Computed values

formula  space group  system  method  remark  result  lab value
intermetallic TaNbAl4  P2  -  revPBE  -  average DOS within approximately ±0.4 eV of the Fermi level 0.589 states/eV per atom  -
cobalt boride (Co4B3)  C2/c  -  GGA-PBEsol  doubtful: the average over energy may be far from the value at the Fermi level itself, and can even change the other way  average DOS within approximately ±0.4 eV of the Fermi level 0.920 states/eV per atom  -
intermetallic NiPdIn2  C2/m  -  GGA-PBEsol  -  average DOS within approximately ±0.4 eV of the Fermi level 0.447 states/eV per atom  -
lutetium barium copper oxide (LuBa2Cu3O6)  P4/mmm  -  SCAN  doubtful  average DOS within approximately ±0.4 eV of the Fermi level 0.223 states/eV per atom  -
zirconium niobium titanium oxide (ZrNbTi2O8)  C222  +2.4% equibiaxial strain in (010)  DFT-LDA  doubtful: the average over energy may be far from the value at the Fermi level itself, and can even change the other way  average DOS within approximately ±0.4 eV of the Fermi level 0.350 states/eV per atom  -
intermetallic TiRhCu2Al8  P422  -  RPBE  -  average DOS within approximately ±0.4 eV of the Fermi level 0.477 states/eV per atom  -
Nb8C3N5  Amm2  +2.25% uniaxial strain along [010]  r²SCAN+rVV10  -  average DOS within approximately ±0.4 eV of the Fermi level 0.415 states/eV per atom  -
hafnium vanadium selenide (HfVSe4)  P-3m1  +1% equibiaxial strain in (0001)  GGA-PBE  -  average DOS within approximately ±0.4 eV of the Fermi level 0.455 states/eV per atom; degree of spin polarisation around E_F 67.16 %; highest spin moment of any atom 1.604 μB  -
intermetallic V12AlSn3  Pmmm  P = 20 GPa  GGA-PBE  -  average DOS within approximately ±0.4 eV of the Fermi level 1.185 states/eV per atom  -
iron germanide (Fe13Ge3)  Pm-3m  -  WC  -  average DOS within approximately ±0.4 eV of the Fermi level 0.869 states/eV per atom; degree of spin polarisation around E_F -12.38 %; highest spin moment of any atom 2.482 μB  -
niobium molybdenum sulfide (NbMoS4)  P-3m1  +1.6% equibiaxial strain in (0001)  LDA (VWN)  doubtful: the average over energy may be far from the value at the Fermi level itself, and can even change the other way  average DOS within approximately ±0.4 eV of the Fermi level 0.363 states/eV per atom  -
tantalum tungsten oxide (TaW3O8)  Pmmm  -  GGA-PBEsol  -  average DOS within approximately ±0.4 eV of the Fermi level 0.393 states/eV per atom  -
titanium vanadium silicide (TiVSi4)  P2/c  +2% [100] uniaxial strain  r²SCAN  -  average DOS within approximately ±0.4 eV of the Fermi level 0.365 states/eV per atom; elastic strain energy 3.793 meV atom⁻¹; σ_uniaxial (tensile > 0) 4.621 GPa  -
Ni2AgIn  P-6m2  -  DFT-LDA  -  average DOS within approximately ±0.4 eV of the Fermi level 0.735 states/eV per atom  -
intermetallic FeCo6Pt7  P4/mmm  -1.5% equibiaxial strain in (001)  r²SCAN  -  average DOS within approximately ±0.4 eV of the Fermi level 0.767 states/eV per atom; degree of spin polarisation around E_F -59.00 %; highest spin moment of any atom 3.231 μB  -
CrVO4-type FePO4  -  -2% equibiaxial strain in (001)  GGA-PBEsol  doubtful: the average over energy may be far from the value at the Fermi level itself, and can even change the other way  average DOS within approximately ±0.4 eV of the Fermi level 0.271 states/eV per atom; degree of spin polarisation around E_F -20.31 %  -
PtSi5C5Sn  P3m1  +2.4% uniaxial strain along [1-100]  GGA-PBEsol  -  average DOS within approximately ±0.4 eV of the Fermi level 0.130 states/eV per atom; elastic strain energy 6.138 meV atom⁻¹; σ_uniaxial (tensile > 0) 6.718 GPa  -
Ta3SbS10  P4mm  -  r²SCAN  -  average DOS within approximately ±0.4 eV of the Fermi level 0.265 states/eV per atom  -
Mo2V2S7Se  P3m1  -  PBE+D3(BJ)  -  average DOS within approximately ±0.4 eV of the Fermi level 0.272 states/eV per atom; degree of spin polarisation around E_F -18.29 %; highest spin moment of any atom 0.725 μB  -
Mn  I4/mmm  -  DFT-LDA  -  average DOS within approximately ±0.4 eV of the Fermi level 1.421 states/eV per atom; highest spin moment of any atom 1.398 μB  Mn (I-43m): ordered moment = 0.6 μB (for Mn)
intermetallic AgPd6AuSn4  C2/m  -  GGA-PBEsol  -  average DOS within approximately ±0.4 eV of the Fermi level 0.343 states/eV per atom  -
hafnium niobium carbide (HfNb3C4)  Pmmn  -  GGA-PBEsol  -  average DOS within approximately ±0.4 eV of the Fermi level 0.442 states/eV per atom  -
La3Pt2  R-3  on the lattice of La3Rh2  r²SCAN  -  average DOS within approximately ±0.4 eV of the Fermi level 0.869 states/eV per atom  -
tungsten zirconium tin telluride (WZr2SnTe8)  Pm  P = 4 GPa  rev-vdW-DF2  -  average DOS within approximately ±0.4 eV of the Fermi level 0.486 states/eV per atom  -
MoRuN2  Cmc21  +1% biaxial strain in the (001) plane  GGA-PBE  -  average DOS within approximately ±0.4 eV of the Fermi level 0.652 states/eV per atom; elastic strain energy 2.175 meV atom⁻¹; average of the two in-plane principal stresses (tension taken as positive) 2.559 GPa  -
Ti4Se3Te5  Pm  using the Mo4Se3Te5 cell parameters  rev-vdW-DF2  -  average DOS within approximately ±0.4 eV of the Fermi level 0.518 states/eV per atom  -
ruthenium cobalt silicide (RuCo3Si8)  Cmmm  (001) plane strained biaxially by -2.25%, remaining dimensions unchanged  GGA-PBE  -  average DOS within approximately ±0.4 eV of the Fermi level 0.371 states/eV per atom  -
niobium tungsten oxide (NbWO4)  P21/c  P = 2 GPa  GGA-PBEsol  -  average DOS within approximately ±0.4 eV of the Fermi level 0.921 states/eV per atom  -
Sc2Nb2AuAg  P1  P1 order  optB86b-vdW  -  average DOS within approximately ±0.4 eV of the Fermi level 0.802 states/eV per atom  -
B7N4P3  R3m  -0.75% equibiaxial strain in (0001)  GGA-PBEsol  -  average DOS within approximately ±0.4 eV of the Fermi level 0.054 states/eV per atom; elastic strain energy 1.506 meV atom⁻¹; average of the two in-plane principal stresses (tension taken as positive) -3.768 GPa  -
zirconium tantalum niobium nitride (ZrTa3Nb4N8)  P3m1  (0001) plane strained biaxially by +1.5%, remaining dimensions unchanged  GGA-PBE  -  average DOS within approximately ±0.4 eV of the Fermi level 0.255 states/eV per atom; elastic strain energy 11.20 meV atom⁻¹; average of the two in-plane principal stresses (tension taken as positive) 10.92 GPa  -
Ta2WGe3  Cmcm  -  GGA-PBE  -  average DOS within approximately ±0.4 eV of the Fermi level 0.652 states/eV per atom  -